Calculated properties

Calculations on AgPd6AuSn4 [P-3m1] (at 6 GPa) with PBE yield an a of 4.563 angstrom, a c of 11.35 angstrom, a theoretical density of 11.51 g/cm3, a mean nearest-neighbor separation of 2.721 angstrom, a shortest Ag nearest-neighbour distance of 2.820 angstrom and a maximum first-shell Ag–neighbour separation r_max of 3.100 angstrom.
With PBE+D3(BJ), we obtain for SnVSe4 [P-3m1, #164] (+0.75% uniaxial strain along [11-20]) an a of 3.648 angstrom, a c of 11.62 angstrom, a theoretical density of 5.991 g/cm3, a mean nearest-neighbor separation of 2.610 angstrom, a shortest Sn nearest-neighbour distance of 2.680 angstrom and a maximum first-shell Sn–neighbour separation r_max of 2.685 angstrom.
Calculations on Ga2La [P6/mmm, #191] with PBEsol yield an a of 4.273 angstrom, a c of 4.379 angstrom, a theoretical density of 6.675 g/cm3 and a mean nearest-neighbor separation of 2.744 angstrom. Experimentally, Ga2La (P6/mmm) has a = 4.329 Å (hexagonal).
With PBE, we obtain for Ga4Al2P3As3 [Cm] an a of 14.75 angstrom, a lattice constant b of 3.968 angstrom, a c of 9.472 angstrom, a theoretical density of 4.052 g/cm3, a mean nearest-neighbor separation of 2.410 angstrom and a β (conventional cell) of 105.8 degrees.
Calculations on FeNbAs2Cl2 [P-6m2] with PBE+D3(BJ) yield an a of 3.088 angstrom, a c of 13.02 angstrom, a theoretical density of 5.709 g/cm3, a mean nearest-neighbor separation of 2.465 angstrom, a shortest As nearest-neighbour distance of 2.407 angstrom and a maximum first-shell As–neighbour separation r_max of 2.407 angstrom.
Calculations on LaAu2AlO4 [C2/m] (at 10 GPa) with PBEsol yield an a of 11.84 angstrom, a lattice constant b of 3.148 angstrom, a c of 5.867 angstrom, a theoretical density of 9.524 g/cm3, a mean nearest-neighbor separation of 1.970 angstrom and a ⟨d⟩ from the Au site to its 2 NNs of 1.988 angstrom.
Calculations on Ti3CaSr2O9 [P4/mmm, #123] (at 4.5 GPa) with PBEsol yield an a of 3.850 angstrom, a c of 11.54 angstrom, a theoretical density of 4.881 g/cm3, a mean nearest-neighbor separation of 2.078 angstrom, a shortest Sr nearest-neighbour distance of 2.722 angstrom and a maximum first-shell Sr–neighbour separation r_max of 2.744 angstrom.
With PBEsol, we obtain for delafossite silver indium oxide [R-3m, #166] (+1% biaxial strain in the (0001) plane) an a of 3.312 angstrom, a c of 18.71 angstrom, a theoretical density of 7.139 g/cm3, a mean nearest-neighbor separation of 2.092 angstrom, a shortest O nearest-neighbour distance of 2.061 angstrom and a maximum first-shell O–neighbour separation r_max of 2.185 angstrom. In the lab, unstrained AgInO2 (3-layer polytype, R-3m) shows a = 3.276, c = 18.875 Å (powder X-ray diffraction).
With PBE, we obtain for Ni5PtFe6 [P4/mmm, #123] (-1.6% uniaxial strain along [110]) an a of 2.563 angstrom, a c of 21.55 angstrom, a theoretical density of 9.665 g/cm3, a mean nearest-neighbor separation of 2.512 angstrom, a shortest Ni nearest-neighbour distance of 2.506 angstrom and a maximum first-shell Ni–neighbour separation r_max of 2.563 angstrom.
With PBE, we obtain for ordered Ga0.5Al0.5N [Pmn21, #31] an a of 3.172 angstrom, a lattice constant b of 5.495 angstrom, a c of 5.136 angstrom, a theoretical density of 4.627 g/cm3, a mean nearest-neighbor separation of 1.915 angstrom and a shortest Ga nearest-neighbour distance of 1.955 angstrom.
Calculations on ordered Si0.5Ge0.5 [R3m, #160] with PBEsol yield an a of 3.920 angstrom, a c of 38.38 angstrom, a theoretical density of 3.928 g/cm3, a mean nearest-neighbor separation of 2.384 angstrom, a shortest Ge nearest-neighbour distance of 2.393 angstrom and a maximum first-shell Ge–neighbour separation r_max of 2.458 angstrom.
With PBE, we obtain for 4H-carborundum (+1.2% biaxial strain in the (0001) plane) an a of 3.130 angstrom, a c of 10.10 angstrom, a theoretical density of 3.107 g/cm3, a mean nearest-neighbor separation of 1.903 angstrom, a shortest C nearest-neighbour distance of 1.900 angstrom and a maximum first-shell C–neighbour separation r_max of 1.912 angstrom. Measurements on unstrained SiC (4H, P63mc) find a = 3.073, c = 10.115 Å and a density of 3.2 g/cm³.
Calculations on CoRu [P3m1, #156] with PBEsol yield an a of 2.614 angstrom, a c of 16.14 angstrom, a theoretical density of 11.13 g/cm3 and a mean nearest-neighbor separation of 2.497 angstrom.
With LDA, we obtain for Al5Ni2 [R-3m, #166] (-0.8% biaxial strain in the (0001) plane) an a of 2.768 angstrom, a c of 42.55 angstrom, a theoretical density of 4.451 g/cm3, a mean nearest-neighbor separation of 2.470 angstrom, a shortest Ni nearest-neighbour distance of 2.416 angstrom and a maximum first-shell Ni–neighbour separation r_max of 2.429 angstrom.
Calculations on ordered Sn0.75Ge0.25S0.5Se1.5 [P-3m1, #164] with PBE+D3(BJ) yield an a of 3.742 angstrom, a c of 23.69 angstrom, a theoretical density of 5.587 g/cm3 and a mean nearest-neighbor separation of 2.657 angstrom.
With PBEsol, we obtain for VTiMoNbSi4 [Pmm2, #25] an a of 3.085 angstrom, a lattice constant b of 7.855 angstrom, a c of 4.754 angstrom, a theoretical density of 5.765 g/cm3, a mean nearest-neighbor separation of 2.556 angstrom and a shortest Si nearest-neighbour distance of 2.511 angstrom.
With PBEsol, we obtain for MnBaSb2 [I4/mmm, #139] an a of 4.387 angstrom, a c of 23.91 angstrom, a theoretical density of 6.290 g/cm3, a mean nearest-neighbor separation of 2.998 angstrom, a shortest Sb nearest-neighbour distance of 2.684 angstrom and a maximum first-shell Sb–neighbour separation r_max of 3.102 angstrom. In the lab, it shows a = 4.53, c = 24.34 Å (diffraction).
Calculations on Mn3Sn [P63/mmc] with PBEsol yield an a of 5.366 angstrom, a c of 4.248 angstrom, a theoretical density of 8.888 g/cm3 and a mean nearest-neighbor separation of 2.494 angstrom.
Calculations on ordered Si0.25Ge1.75Mo [Pm, #6] with PBEsol yield an a of 6.279 angstrom, a lattice constant b of 3.421 angstrom, a c of 8.512 angstrom, a theoretical density of 8.357 g/cm3, a mean nearest-neighbor separation of 2.563 angstrom and a β (conventional cell) of 90.08 degrees.
With PBE, we obtain for HfTiFe4 [P-3m1] an a of 4.865 angstrom and a c of 7.885 angstrom.
With LDA, we obtain for an isolated sheet of HfSSe (+1.6% uniaxial strain along a shortest lattice vector) an a of 3.677 angstrom, a lattice constant b of 6.235 angstrom, a mean nearest-neighbor separation of 2.547 angstrom, a thickness d from the bottommost to the topmost atom of 3.169 angstrom, a shortest Se nearest-neighbour distance of 2.629 angstrom and a maximum first-shell Se–neighbour separation r_max of 2.656 angstrom.
Calculations on an isolated sheet of WVZr2Se8 with PBEsol (remark: not the ground state) yield an a of 7.016 angstrom, a lattice constant b of 12.13 angstrom, a mean nearest-neighbor separation of 2.553 angstrom, a thickness d from the bottommost to the topmost atom of 3.325 angstrom, a shortest V nearest-neighbour distance of 2.524 angstrom and a maximum first-shell V–neighbour separation r_max of 2.527 angstrom.
Calculations on AlGa2GdO6 [R3, #146] (+1.5% uniaxial strain along [0001]) with PBEsol yield an a of 5.127 angstrom, a c of 13.75 angstrom, a theoretical density of 6.678 g/cm3, a mean nearest-neighbor separation of 1.948 angstrom, a shortest Gd nearest-neighbour distance of 2.204 angstrom and a maximum first-shell Gd–neighbour separation r_max of 2.470 angstrom.
Calculations on CsCl-type ZnMn with PBE yield an a of 3.022 angstrom, a theoretical density of 7.239 g/cm3 and a mean nearest-neighbor separation of 2.617 angstrom. Measurements on ZnMn (Pm-3m) find a = 3.07 Å (diffraction).
With r²SCAN, we obtain for Mo4IrPt2Ag [Pmm2] (-0.75% biaxial strain in the (001) plane) an a of 2.722 angstrom, a lattice constant b of 4.456 angstrom, a c of 9.982 angstrom, a theoretical density of 14.73 g/cm3, a mean nearest-neighbor separation of 2.722 angstrom and a shortest Ir nearest-neighbour distance of 2.722 angstrom.
With PBEsol, we obtain for Sn3SrBa2O9 [P4/mmm, #123] (-1.5% biaxial strain in the (001) plane) an a of 4.043 angstrom, a c of 12.42 angstrom, a theoretical density of 7.053 g/cm3, a mean nearest-neighbor separation of 2.198 angstrom, a shortest Ba nearest-neighbour distance of 2.859 angstrom and a maximum first-shell Ba–neighbour separation r_max of 2.921 angstrom.
Calculations on Sn3GaNi2 [Fd-3m, #227] with PBE yield an a of 12.18 angstrom.
With LDA, we obtain for Mg2Co3Ni3C2 [P-4m2] (+3% biaxial strain in the (001) plane) an a of 3.820 angstrom, a c of 7.331 angstrom, a theoretical density of 6.604 g/cm3, a mean nearest-neighbor separation of 2.025 angstrom, a shortest Ni nearest-neighbour distance of 1.838 angstrom and a maximum first-shell Ni–neighbour separation r_max of 1.910 angstrom.
With LDA, we obtain for ReMoO6 [P4/mmm] (-1% biaxial strain in the (001) plane) an a of 5.240 angstrom, a c of 3.746 angstrom, a theoretical density of 6.106 g/cm3, a mean nearest-neighbor separation of 1.848 angstrom, a maximum first-shell Re–neighbour separation r_max of 1.873 angstrom and a relative change in the (001) interplanar spacing of 0.165 %.
Calculations on FeTi4S8 [C2/m, #12] (at 2.5 GPa) with r²SCAN yield an a of 10.97 angstrom, a lattice constant b of 6.743 angstrom, a c of 7.943 angstrom, a theoretical density of 3.897 g/cm3, a mean nearest-neighbor separation of 2.333 angstrom and a shortest Ti nearest-neighbour distance of 2.367 angstrom.
With PBEsol, we obtain for Bi2Sn2Ni3 [C2/m, #12] (-1% biaxial strain in the (010) plane) an a of 12.28 angstrom, a lattice constant b of 4.128 angstrom, a c of 5.398 angstrom, a theoretical density of 10.53 g/cm3, a mean nearest-neighbor separation of 2.622 angstrom and a shortest Bi nearest-neighbour distance of 2.578 angstrom.
Calculations on CdZn2O3 [P3m1] with PBEsol yield an a of 3.314 angstrom, a c of 16.50 angstrom, a theoretical density of 6.159 g/cm3 and a mean nearest-neighbor separation of 1.991 angstrom.